DyPtBi in F-43m, -2.25% biaxial strain in the (001) plane, other dimensions held / GGA-PBE (remark: doubtful: the cells may be in different spin or electronic states, so their differences needn't come from the stated change) / DOS near EF (about ±0.2 eV) 2.082 states/eV per atom / avg. Fermi velocity vF 0.757 10⁵ m/s / spin polarization ratio near the Fermi energy -89.52 % / highest spin magnetic moment among all atomic sites 4.661 μB / strain energy Es -16.59 meV per atom
TaNbV2O10 in Pm, +2.4% biaxial (100) strain at constant perpendicular cell length / GGA-PBEsol / calculated energy band gap 1.6 eV
hcp elemental magnesium / MEAM (force field) / volume 23 Å^3/atom [measured: volume = 23.24 Å³/atom (diffraction)]
Zr4S4SeTe3 in R3m / PET-MAD-S 1.6 (machine-learned potential) / E_f -1.5 eV atom⁻¹
Ga5AlN6 in P31m, +4.5% (0001) biaxial strain / GGA-PBEsol / cell length a 5.735 Å / lattice parameter c 5.043 Å / mass per unit volume 5.313 g/cm^3 / avg. NN distance rNN 1.950 Å / distance from aluminum to the closest atom in its first coordination shell 1.907 Å / maximum first-shell bond length around aluminum 1.949 Å
cubic BaZrO3 in Pm-3m, started as Pm-3m / GGA-PBEsol / volume 15 Å^3/atom [measured: volume = 14.73 Å³/atom (diffraction)]
Tl2OsBr6 in Fm-3m, lattice parameters set to K2OsBr6 values / HSEsol / highest spin magnetic moment among all atomic sites 1.240 μB
Ni4N (tetranickel nitride) in P-43m / PET-OMat-S (machine-learned potential) / elastic modulus C11 177.4 GPa / elastic modulus C12 177.6 GPa / elastic modulus C44 -2.09 GPa